crystal & space group & case & functional & remark & result & expt. \\
\hline
Al4PAsSb2 & R3m & (11-20) surface, 8.4 Å film & DFT (PBE) & - & CBM depth below vacuum 4.17 eV & - \\
RuIrPtNiAl4 & Pmmm, #47 & - & DFT (PBE) & - & N(E) within ~0.4 eV of EF 0.321 states/eV per atom & - \\
NbRu2Al & Fm-3m, #225 & point defect Pb_{Al}, 1 in 8 & DFT (PBEsol) & - & N(E) within ~0.4 eV of EF 0.313 states/eV per atom & - \\
Ta5NbO15 & P1, #1 & - & DFT (r2SCAN) & - & average electron effective mass 2.75 m_e & - \\
Li4SnGe3N4O4 & P1, #1 & - & DFT (PBEsol) & - & calculated density 4.402 g/cm3; average distance from each atom to its closest neighbor 1.837 Å; lattice constant a 5.076 Å; b-axis lattice constant 5.500 Å; unit-cell edge length c 6.545 Å; average bond length from Sn to its 4 closest atoms 2.030 Å & - \\
rutile ZnF2 & P42/mnm & Au substituting for Zn, 1 in 8 & DFT (PBEsol) & - & total magnetic moment per cell 1 μ_B; maximum atom-resolved spin moment 0.626 μ_B & - \\
(110)-oriented CuTe2I surface & P2_1/c, #14 & 8.0 Å film & hybrid DFT (HSE06) & doubtful: the step to a band edge, which was taken from another method's bands, may not hold here & computed min. direct gap 0.370 eV & bulk CuTe2I (P21/c): optical gap 1.2 eV (single crystal, 298 K, spectral reflectance) \\
PtGe2 (platinum digermanide) & Pnnm, #58 & (110) face, 12.7 Å film & SevenNet-l3i5 (machine-learned potential) & - & surface formation energy 0.65 J m⁻² & - \\
wurtzite aluminium nitride & - & - & DFT (r2SCAN) & - & modulus of rigidity (Hill average) 132.8 GPa; aggregate Young's modulus Y (VRH) 329.1 GPa; elastic constant C11 408.6 GPa; elastic constant C12 138.3 GPa; elastic constant C13 105.0 GPa; elastic constant C33 384.7 GPa & shear modulus 130 GPa, Young's modulus 320 GPa (295 K, ultrasonic pulse-echo overlap), C11 410 GPa (wurtzite, 300 K), C12 148.5 GPa (single crystal, 300 K), C13 99 GPa, C33 395 GPa (hexagonal, single crystal, 298 K) \\
CsRbNa2H4O4 & Cm, #8 & - & PBE+D4 & doubtful & reciprocal of the direction-averaged inverse hole effective mass 1.801 m_e & - \\
(100)-oriented Mg2Cu2SnSb surface & Pmn2_1, #31 & 4.3 Å film & DFT (PBEsol) & - & surface formation energy 0.90 J m⁻² & - \\
beta-indium(II) selenide & - & - & LDA (VWN) & - & computed min. direct gap 0.178 eV & band gap 1.27 eV (300 K, optical absorption) \\